First-principles data

[r2SCAN] Sc5RhPd2 [Pbam]: volume per atom = 19.4 Å^3/atom
[r2SCAN+rVV10] Mn3TeS8 [R-3m]: volume per atom = 19.9 Å^3/atom
[r2SCAN] LaMg2GaGe [I4mm]: volume per atom = 22.6 Å^3/atom
[r2SCAN] Sc6PS5 [C2/m]: volume per atom = 17.9 Å^3/atom
[r2SCAN+U] Np2NCl3 [C2/m]: volume per atom = 25.2 Å^3/atom
[r2SCAN] Ti5NiRu4 [P4/mmm]: volume per atom = 14.2 Å^3/atom
[r2SCAN+U] CaCrTi(PO4)3 [R3c]: volume per atom = 12.7 Å^3/atom
[r2SCAN] Gd3BiSn4O14 [R-3m]: volume per atom = 13.2 Å^3/atom
[r2SCAN+U] La4FeO8 [Cmmm]: volume per atom = 14.0 Å^3/atom
[r2SCAN+rVV10] TaNbTe4 [P1]: volume per atom = 26.6 Å^3/atom
[r2SCAN] BaMgIn2Ga2 [P-3m1]: volume per atom = 26.1 Å^3/atom
[r2SCAN] Li4GaOsO6 [C2]: volume per atom = 8.9 Å^3/atom
[r2SCAN] CeRhC2 [P4_3]: volume per atom = 14.7 Å^3/atom [experiment: volume = 14.69 Å³/atom (diffraction)]
[r2SCAN] Na4Ce3ThS8 [R-3m]: volume per atom = 24.7 Å^3/atom
[r2SCAN] Cu2Au2Si [Fmm2]: volume per atom = 15.4 Å^3/atom
[r2SCAN] Ni3PdZn4 [R-3m]: volume per atom = 12.2 Å^3/atom